r²SCAN+rVV10 run on Th2GeC (R-3m) finished: V/N = 23.2 Å3/atom
r²SCAN+rVV10 run on BaO5Sr4 (10-122) surface (#166) finished: E_vac − E_CBM (semilocal DFT) = 0.50 eV, semi-local DFT ionization potential (IP) = 3.85 eV
HSE run on CHP (#160) finished: calculated minimum direct band gap = 4.12 eV
r²SCAN+rVV10 run on As4In4Te5Zn5 (#44) finished: bulk modulus = 55 GPa
r²SCAN+D4 run on Ge2Si5H2 (Cm) finished: net spin moment = 0.00 μB/atom
r²SCAN run on CuMnS2 (20-1) surface (#12) finished: vacuum work function = 5.06 eV
HSE run on clinopyroxene Ge2MnNaO6 (remark: the magnetic order is undecided) finished: maximum local magnetic moment = 3.32 μB, magnetization = 0.40 T, energy change from FM to the most stable non-FM ordering = 0.0 meV per magnetic atom [experiment: ordered moment = 1.92 μB (for Mn, 3 K, neutron powder diffraction)]
r²SCAN+rVV10 run on Cs3Li2CuTe3 (Cmme) finished: formation energy = -1.05 eV/atom
r²SCAN+rVV10 run on Ga3InS5 (011) surface (#1) finished: surface energy per unit area = 0.47 J/m2
r²SCAN run on Al8Au3Ga (#221) finished: formation energy = -0.37 eV/atom
r²SCAN+rVV10 run on As23BaLa24 (101) surface (#139) finished: surface energy per unit area = 0.82 J/m2
r²SCAN run on Ni21Sn2B6 (Fm-3m) finished: elastic shear modulus = 87 GPa, E-modulus = 232 GPa
r²SCAN+rVV10 run on K8FeSb7S16 (C2) finished: V/N = 28.5 Å3/atom
r²SCAN+rVV10 run on Bi23MoAs8Te24 (P1), (110) surface (remark: may be polar) finished: surface energy per unit area = 0.43 J/m2
r²SCAN run on CoSiY2 (#194) finished: bulk modulus = 55 GPa
r²SCAN run on Mg2N5Zr3 (110) surface (#139), slab: large finished: hydrogen adsorption energy calculated with the r²SCAN functional = -0.05 eV
HSEsol run on Ba23AgW7TcO48 (F-43m) finished: formation energy = -2.60 eV/atom
r²SCAN run on AlPSe4SiZn2 (010) surface (#21) finished: surface energy per unit area = 0.47 J/m2
r²SCAN run on FePRu (21-31) surface (#189) finished: surface energy per unit area = 1.80 J/m2
r²SCAN+D4 run on Bi4Nb4O15Cl2 (P-1) finished: elastic shear modulus = 45 GPa, E-modulus = 113 GPa
r²SCAN run on Hf6N9Sc8 (#166) finished: elastic shear modulus = 121 GPa, E-modulus = 295 GPa
HSEsol run on IKO16Sr7TeV4 (#1) finished: calculated minimum direct band gap = 2.90 eV, crystallographic density Dx = 4.16 g/cm³, decomposition energy (negative if stable) = 65 meV/atom
r²SCAN run on WMoO6 (P1) finished: V/N = 15.0 Å3/atom
HSE run on orthorhombic N2SnZn (#33) finished: calculated minimum direct band gap = 1.35 eV, calculated band gap including spin-orbit coupling = 1.36 eV
r²SCAN run on cubic HfMo2O8 (100) surface (#198) finished: surface energy per unit area = 0.59 J/m2
r²SCANh run on Cu12S12Si5SnTe12Zn6 (#5) finished: formation energy = -0.46 eV/atom
r²SCAN run on Hf7WGa8Ge8 (Pm) finished: crystallographic density Dx = 10.29 g/cm³, decomposition energy (negative if stable) = 56 meV/atom, cohesive energy per atom = 4.85 eV/atom, N(EF) = 0.32 per eV per atom
r²SCAN run on RhPdAuIn2 (Pmc21), (001) surface finished: Ead (intact H2, r2SCAN) = -0.18 eV
HSE run on W2O3(BO3)2 (R-3c) finished: calculated energy gap = 3.26 eV
r²SCAN run on As2Au2CaRb (#194) finished: crystallographic density Dx = 7.07 g/cm³, decomposition energy (negative if stable) = 20 meV/atom, cohesive energy per atom = 3.31 eV/atom, N(EF) = 0.28 per eV per atom
r²SCAN run on B5CK (#99) finished: V/N = 10.0 Å3/atom
RPBE against the same mixture relaxed again run on OsSc2 (#139), compare: mixture finished: RPBE energy relative to the mixture of competing phases = -20 meV/atom